Simulation summary

tetragonal MgGeP2 in P-4m2 by SevenNet-0 (machine-learned potential) -> volume 23 Å³/atom
Ca2MgO3 in Immm by DFT (LDA) -> volume 12 Å³/atom
Au2AgCoIn2 in P-4m2 by r2SCAN+rVV10 (remark: not the ground state) -> volume 21 Å³/atom
tetragonal LaAu4Ag2 intermetallic in I4/mmm by PET-MAD-S 1.6 (machine-learned potential) -> volume 20 Å³/atom
rhombohedral BiAlScLiO6 in R3 by r2SCAN+D3(BJ) -> volume 11 Å³/atom
orthorhombic MoTa2CN2 in Ama2 by HISS+SOC -> volume 11 Å³/atom
trigonal HgBiSb (mercury bismuth antimonide) in P3m1 by mBEEF -> volume 30 Å³/atom
cubic ZnTe (zinc telluride) in F-43m by AFQMC -> volume 28 Å³/atom [experiment: volume 28.08 Å³/atom (diffraction)]
orthorhombic Zn6S5Se in Pmm2 by PET-MAD-S 1.6 (machine-learned potential) -> volume 20 Å³/atom
orthorhombic Y3HfN4 (yttrium hafnium nitride) in Cmmm by DFT-PBEsol -> volume 13 Å³/atom
orthorhombic LaCuO2 (lanthanum copper oxide) in Pmma by hybrid DFT (HSE06) -> volume 16 Å³/atom [experiment: LaCuO2 (R-3m): volume 18.10 Å³/atom (diffraction)]
KLiRbIrH6 in F-43m by MS1 -> volume 14 Å³/atom
hexagonal ZnSrOTe in P63mc by SCAN -> volume 23 Å³/atom
rhombohedral Zn3Hg2STe4 in R3m by Stillinger-Weber (force field) -> volume 28 Å³/atom
tetragonal Ni2CuIn intermetallic in P4/mmm by MACE-MPA-0 (machine-learned potential) -> volume 13 Å³/atom
TiAl3-type Pd3V by HISS (remark: doubtful) -> volume 15 Å³/atom [experiment: volume 14.34 Å³/atom (diffraction)]
rhombohedral Al2InB2As5 in R3m by r2SCAN+D3(BJ) -> volume 20 Å³/atom
trigonal EuLaPt2Zn2 intermetallic in P-3m1 by MACE-MPA-0 (machine-learned potential) -> volume 23 Å³/atom
Cd2AsI in I-42d, at 3 GPa by hybrid DFT (HSE06) -> volume 32 Å³/atom
cubic perovskite MgRbCl3 by DFT (LDA) -> volume 23 Å³/atom [experiment: MgRbCl3 (P63/mmc): volume 25.54 Å³/atom (diffraction)]
orthorhombic InGa3AlP5 (indium gallium aluminum phosphide) in Imm2 by DFT (r2SCAN) -> volume 21 Å³/atom
CoNi3Pt2 in P3m1 by hybrid DFT (HSE06) -> volume 13 Å³/atom
cubic Zr3FeO (zirconium iron oxide) in Pm-3m by DFT-PBEsol (remark: not the ground state) -> volume 17 Å³/atom
rhombohedral GaIn4As4Sb in R3m by mBEEF -> volume 29 Å³/atom
TaW2B6 in R-3m by PET-OMAD-S (machine-learned potential) -> volume 9 Å³/atom
tetragonal InGa2Al2As5 (indium gallium aluminum arsenide) in I-4m2 by DFT (r2SCAN) -> volume 24 Å³/atom
tetragonal Zn3BN3 in P4/mmm by MACE-MPA-0 (machine-learned potential) -> volume 11 Å³/atom
orthorhombic V2PdSi2 (vanadium palladium silicide) in Immm by r2SCAN+SOC -> volume 14 Å³/atom
TaAl in P21/m by r2SCAN+rVV10+SOC -> volume 16 Å³/atom
CdInSbSe in R3m by DFT (r2SCAN) -> volume 32 Å³/atom
Ta2V3Ni in R-3m by DFT-PBEsol -> volume 14 Å³/atom
orthorhombic CsVTe3 (cesium vanadium telluride) in C2221 by hybrid DFT (HSE06) -> volume 35 Å³/atom